Mg31SiTe24S8 (No. 35)
functional: HSEsol
computed VBM–CBM gap: 1.10 eV

K2Pb2O3 (I213)
functional: G0W0 with spin-orbit coupling
computed VBM–CBM gap: 2.42 eV

Mg2Ca3As3 (No. 193)
functional: hybrid DFT (HSE06)
computed VBM–CBM gap: 0.00 eV

Ga2Ca6As2Se5 (No. 194)
functional: DD-r²SCANH with spin-orbit coupling
computed VBM–CBM gap: 1.59 eV

Mg3Sr2Se5 (No. 10)
functional: DD-RSH-CAM with spin-orbit coupling
computed VBM–CBM gap: 3.82 eV

Ca3TeO6 (P21/c)
functional: hybrid DFT (HSE06)
computed VBM–CBM gap: 5.54 eV

calcium thiocyanate (Ca(SCN)2) (No. 15)
functional: hybrid DFT (HSE06)
computed VBM–CBM gap: 4.60 eV

Al4Pd2Ni13W (No. 83)
functional: DFT (r2SCAN)
computed VBM–CBM gap: 0.00 eV

perovskite cadmium metastannate
functional: G0W0 with spin-orbit coupling
computed VBM–CBM gap: 2.83 eV
experiment: optical gap = 3.0 eV (at an unstated temperature)

Pu2Sr3O7 (No. 36)
functional: hybrid DFT (HSE06)
computed VBM–CBM gap: 2.83 eV

Cu11AgLa12O36 (No. 2)
functional: hybrid DFT (HSE06)
computed VBM–CBM gap: 1.52 eV

Ti3Zn2Mg2O10 (No. 15)
functional: hybrid DFT (HSE06)
computed VBM–CBM gap: 4.56 eV

Lu2TeS2 (No. 166)
functional: hybrid DFT (HSE06)
computed VBM–CBM gap: 2.38 eV

Ir2Ba5O12 (No. 166)
functional: hybrid DFT (HSE06)
computed VBM–CBM gap: 1.06 eV

Ga7Zn18Mg8Li7O40 (No. 1)
functional: hybrid DFT (HSE06)
computed VBM–CBM gap: 3.34 eV

OsFe (No. 123), without spin polarization
functional: DFT (r2SCAN)
computed VBM–CBM gap: 0.00 eV

AcAsS (No. 11)
functional: DFT (r2SCAN)
computed VBM–CBM gap: 0.54 eV

AsP3S6 (No. 7)
functional: HSE06+D3
computed VBM–CBM gap: 2.93 eV

GaZnCuSrS4 (No. 144)
functional: HSEsol
computed VBM–CBM gap: 2.90 eV

NbSbO4 (No. 52)
functional: DFT (r2SCAN)
computed VBM–CBM gap: 2.82 eV
experiment: NbSbO4 (Pna21): band gap = 3.1 eV (powder, diffuse reflectance)

Gd3O(CO3)3(OH) (No. 5)
functional: hybrid DFT (HSE06)
computed VBM–CBM gap: 6.31 eV

lead tetroxide (Pb3O4) (No. 14)
functional: DD-r²SCANH with spin-orbit coupling
computed VBM–CBM gap: 3.49 eV
experiment: Pb3O4 (P42/mbc): band gap = 2.1 eV (n-type)

Ca7Si2As2 (No. 227)
functional: hybrid DFT (HSE06)
computed VBM–CBM gap: 1.02 eV

VTi3O6 (No. 9)
functional: DFT (r2SCAN)
computed VBM–CBM gap: 0.15 eV